DFT results

| formula | space group | case | functional | remark | result | observed |
|---|---|---|---|---|---|---|
| D019 Co₃W | - | (0001) facet, 8.1 Å film | GGA-PBEsol | - | density of states within about 0.2 eV of the Fermi level 0.965 states/eV per atom; spin polarisation near the Fermi level -46.17 %; largest spin moment on one atom 0.610 μB | - |
| monoclinic Pt₂S₇SeSn₂ | Cm, no. 8 | - | optB88-vdW | - | electron effective mass 0.52 m_e | - |
| monoclinic Pb₆S₅Se | C2/m, no. 12 | - | GGA-PBE | - | lattice constant a 7.401 Å; lattice constant b 12.82 Å; lattice constant c 7.402 Å; density 7.433 g/cm³; mean distance to the nearest neighbour 2.996 Å; β of the conventional cell 109.5 ° | - |
| rhombohedral AlGaIn₂O₆ | R3, no. 146 | neutral vacancy on the indium sublattice (site 2 of 2), 40-atom cell | vdW-DF-cx | - | calculated widest gap near the Fermi level 1.996 eV; calculated gap between filled and empty levels 0.018 eV | - |
| R-niobia | - | (110) facet, 3.7 Å film | r²SCAN | - | calculated smallest direct gap 3.119 eV | bulk Nb2O5 (orthorhombic, Pbam): band gap 3.5 eV |
| orthorhombic Ge₆NbTa₂ | C222, no. 21 | - | r2SCAN+rVV10 | - | density of states within about 0.4 eV of the Fermi level 0.315 states/eV per atom | - |
| orthorhombic Al₃AsPSb | Imm2, no. 44 | (010) facet, 4.1 Å film | HSE | - | ionization potential 5.50 eV | - |
| monoclinic NiPdSi₂ | P2₁/m, no. 11 | - | GGA-PBEsol | - | density of states within about 0.4 eV of the Fermi level 0.320 states/eV per atom | - |
| cubic Hg₄SeTe₃ | P4̄3m, no. 215 | - | GGA-PBEsol | - | highest zone-centre vibration of the computed cell 151.1 cm⁻¹; energy of mixing from HgTe and HgSe in the F-43m structure 7.956 meV/atom | - |
| hexagonal HfMoP | P6̄2m, no. 189 | (101̄0) facet, 5.9 Å film | GGA-PBEsol | - | mean distance to the nearest neighbour 2.533 Å; distance between the film's outermost nuclei 4.432 Å; shortest distance between two atoms 2.398 Å | - |
| monoclinic carborundum (SiC) | C2/m, no. 12 | neutral vacancy on the silicon sublattice (4-fold site), 48-atom cell | PBE0 | - | calculated widest gap near the Fermi level 0.836 eV; calculated gap between filled and empty levels 0.836 eV | undoped SiC (6H, P63mc): band gap 3.0 eV (UV-Vis-NIR transmission) |
| monoclinic CoCu₃ | C2/c, no. 15 | - | MACE-MPA-0 (machine-learned potential) | - | lowest optical phonon at the zone centre (negative if imaginary) 113.4 cm⁻¹ | - |
| monoclinic C₆Ta₄TiW | C2/m, no. 12 | (010) facet, 4.7 Å film | r2SCAN+rVV10 | - | density of states within about 0.2 eV of the Fermi level 0.596 states/eV per atom | - |
| tetragonal InPb₄Te₅ | I4/mmm, no. 139 | (100) facet, 6.8 Å film | PET-MAD-S 1.6 (machine-learned potential) | - | surface energy 0.45 J/m2 | - |
| hexagonal Al₅Mo | P6₃22, no. 182 | - | GGA-PBEsol | - | volume 15.2 Å³/atom | volume 15.43 Å³/atom (diffraction) |
| tetragonal CSi₉ | I4̄m2, no. 119 | neutral vacancy on the carbon sublattice, 50-atom cell | GGA-PBE | - | mean outward shift of the defect site's first shell of neighbours 0.304 Å; largest shift of a host atom 0.360 Å | - |
| Zr2AlN | P63/mmc | (10-10) surface, 8.4 Å film | PET-OMat-S (machine-learned potential) | - | surface energy 1.89 J/m2 | - |
| BaPbS2O6 | P21/m | - | DFT-LDA | doubtful: it includes the strain energy of another functional's geometry | energy of mixing from PbSO3 and BaSO3 in the Pnma structure -1.454 meV/atom | - |
| trigonal GeMg₄O₈Si | P3m1, no. 156 | - | r²SCAN | - | lattice constant a 5.955 Å; lattice constant c 4.856 Å | - |
| tetragonal KLiTe | P4/nmm, no. 129 | nickel on the lithium site, under +1.5% of biaxial strain in the (001) plane, 1 in 8 | GGA-PBEsol | - | lattice constant a 4.849 Å; lattice constant c 7.452 Å; mean distance from the doped site to its 4 nearest neighbours 2.703 Å; change in volume per atom -1.311 % | - |
| rhombohedral germanium(II) sulfide (GeS) | R3m, no. 160 | antimony on the germanium site, 25% Sb | revTPSS | - | calculated gap between filled and empty levels 0.000 eV | - |
| hexagonal As₂CaIn₂ | P6₃/mmc, no. 194 | neutral indium antisite on the calcium site, 30-atom cell | GGA-PBE | doubtful: the moment doesn't fit the electron count, so bands are partly filled on this k-mesh | net spin moment of the cell 0.551 μB; largest spin moment on one atom 0.058 μB | - |
| ZrWN2O2 | Pc | - | GGA-PBE | - | lowest optical phonon at the zone centre (negative if imaginary) 115.5 cm⁻¹; mean electronic relative permittivity 10.15 | - |
| orthorhombic AgAs₂CuS₂ | Pmn2₁, no. 31 | (100) facet, 7.8 Å film | GGA-PBE | - | surface energy 0.32 J/m2 | - |